AlCo2Ge (space group Fm-3m, No. 225) was studied in DFT (PBEsol), where its theoretical energy band gap equals 0.00 eV.

Within DFT-LDA, RhGa (space group P213) (+2% biaxial strain in the (001) plane, other dimensions held) is found to have a theoretical energy band gap of 0.00 eV.

In5PAs4 (space group Imm2) was studied in optB88-vdW, where its theoretical energy band gap equals 0.00 eV.

KAsHf2O6 (space group Amm2, No. 38) (9 GPa) was studied in GLLB-SC, where its theoretical energy band gap equals 6.24 eV.

Within GW (G0W0@HSE06), La4Cu4O4SSe3 (space group P4mm) is found to have a theoretical energy band gap of 2.83 eV.

ZnRhCa2O6 (space group C2/m, No. 12) (5 GPa) was studied in DFT (PBEsol), where its theoretical energy band gap equals 0.00 eV.

PbNb2O6 (space group C2/c, No. 15) was studied in GW (G0W0@HSE06), where its theoretical energy band gap equals 4.62 eV.

Sn2SSe3 (space group P3m1) (on the lattice of Mo2SSe3) was studied in HSE06+D3(BJ), where its theoretical energy band gap equals 0.00 eV.

Sb2Te3 (space group Fmm2) was studied in r²SCANh, where its theoretical energy band gap equals 0.49 eV. As measured, Sb2Te3 (layered quintuple-layer structure, R-3m) has a band gap of 0.2 eV (scanning tunneling spectroscopy).

Within HSE12+SOC, Xe (space group Fm-3m, No. 225) is found to have a theoretical energy band gap of 7.27 eV. In experiments on Xe (solid, Fm-3m), the band gap is 9.27 eV.

Within HSE06+D3(BJ), C14H14N4O4 (space group P-1) (at 4 GPa) is found to have a theoretical energy band gap of 3.04 eV.

C7H9NO6S (space group P-1, No. 2) was studied in LC-ωPBE, where its theoretical energy band gap equals 9.46 eV.

Bi2S2Te (space group I4/mmm) was studied in WC, where its theoretical energy band gap equals 0.00 eV.

Within HSEsol, HgCdSSe (space group P3m1, No. 156) is found to have a theoretical energy band gap of 0.71 eV.

NpBr3 (space group P6_3/m, No. 176) was studied in HSE03, where its theoretical energy band gap equals 2.97 eV.

Within r2SCAN meta-GGA, Sc4MnRu (space group Pmmn) (on the lattice of Ti4MnRu) is found to have a theoretical energy band gap of 0.00 eV.

Within r2SCAN meta-GGA, Ag7Ir (space group Fm-3m, No. 225) is found to have a theoretical energy band gap of 0.00 eV.

Within HSE06+D3(BJ), C6H6N2O2Te (space group P-1, No. 2) (1 GPa) is found to have a theoretical energy band gap of 2.91 eV.

Within HISS, InAlCu4S6 (space group Cm, No. 8) ([001] axis strained uniaxially by +2%) is found to have a theoretical energy band gap of 0.00 eV.

Within DFT (PBEsol), CrLiCs2H6 (space group P-3m1, No. 164) is found to have a theoretical energy band gap of 2.23 eV.

CoNiAs (space group F-43m) was studied in HSEsol, where its theoretical energy band gap equals 0.00 eV.

Ta3Ni (space group Pm-3n) (on the lattice of Ta3Pd) was studied in AM05, where its theoretical energy band gap equals 0.00 eV.

Within SCAN, SnGePb4 (space group Cm, No. 8) is found to have a theoretical energy band gap of 0.00 eV.

Within GW (G0W0@HSE06), AuK5As2 (space group R-3m, No. 166) is found to have a theoretical energy band gap of 1.93 eV.

Sr5Bi2OS (space group P4/mmm) was studied in DSH, where its theoretical energy band gap equals 1.52 eV.

Ta4CrFe3 (space group I4/mmm) (I4/mmm order with 50% unlike pairs) was studied in MS1, where its theoretical energy band gap equals 0.00 eV.

Within r2SCAN meta-GGA, Cd5OTe4 (space group I-4m2) is found to have a theoretical energy band gap of 0.83 eV.

Within PBE0, Cs2Sr2PAs (space group P4mm) (-1.5% biaxial strain in the (001) plane) is found to have a theoretical energy band gap of 2.53 eV.

C12H12Te4 (space group C2/m, No. 12) (4.5 GPa) was studied in HSE06+D3, where its theoretical energy band gap equals 0.66 eV.

HfIn2Br2I4 (space group C2/m, No. 12) (+3% (100) biaxial strain, out-of-plane dimension fixed) was studied in HSE12s, where its theoretical energy band gap equals 2.82 eV.

TaScCa2O6 (space group P4/mmm, No. 123) was studied in HSE03, where its theoretical energy band gap equals 2.99 eV.

Within TM, Sn2H2Cl4 (space group P21/c) (at 1.5 GPa) is found to have a theoretical energy band gap of 3.37 eV.